Calculated properties

GLLB-SC run on FeGa₃ in P4₂/mnm, no. 136, ε_biax = +3% in the (001) plane finished: calculated Eg^dir = 1.024 eV
DFT-HSE06 run on SnSb₂Te₄, atomically thin sheet, in-plane εxx = εyy = +0.8% finished: calculated Eg^dir = 1.031 eV
GW (G₀W₀@PBE) run on SnCO₄ in I4̄, no. 82, ε_biax = +2.4% in the (001) plane finished: calculated Eg^dir = 5.125 eV
PBE0@PBE run on Sn₂AsF in Pmn2₁, no. 31 finished: calculated Eg^dir = 1.708 eV
HSE06@PBE run on YNbO₄ in Cmmm, no. 65 finished: calculated Eg^dir = 4.452 eV [expt.: YNbO4 (C2/c): optical gap = 4.4 eV (at an unstated temperature, from Tauc plots of transmittance, on a single crystal)]
HSE06@PBE run on Li₂NbPO₆ in R3, no. 146 finished: calculated Eg^dir = 5.386 eV
GW (G₀W₀@LDA) run on galena (PbS) finished: calculated Eg^dir = 0.680 eV [expt.: smallest direct gap = 0.41 eV (rocksalt, 300 K)]
DFT (LDA) run on Hg₂Zn₃SeTe₄ in Imm2, no. 44 (remark: doubtful: the gap is so narrow that the bands may be crossed or inverted) finished: calculated Eg^dir = 0.035 eV
DFT-r2SCAN run on Ge₅Se₂Te₃ in R3̄m, no. 166 finished: calculated Eg^dir = 0.217 eV
r2SCANh run on 4H-SnS₂ finished: calculated Eg^dir = 2.289 eV [expt.: SnS2 (CdI2 type, P-3m1): smallest direct gap = 2.88 eV (single crystal, forbidden direct transitions, optical absorption)]
HSE06@PBE run on Sn₄Ge₄Se₇Te in Pm, no. 6, ε_[100] = +1%, uniaxial finished: calculated Eg^dir = 1.137 eV
DFT (LDA) run on Al₄S₃Se₃ in P2/m, no. 10 finished: calculated Eg^dir = 0.538 eV
PBE0 run on HfSiC₂ in P6₃mc, no. 186 finished: calculated Eg^dir = 2.549 eV
DFT-r2SCAN run on wurtzite MgO in P63mc finished: calculated Eg^dir = 4.230 eV [expt.: MgO (rock salt, Fm-3m): band gap = 7.83 eV]
RPBE run on GeSi₃O₈ in Pmmm, no. 47, ε_[001] = -1.5%, uniaxial finished: calculated Eg^dir = 4.124 eV
GW (G₀W₀@PBE) run on Al₃PAs₂ in P3m1, no. 156 finished: calculated Eg^dir = 2.799 eV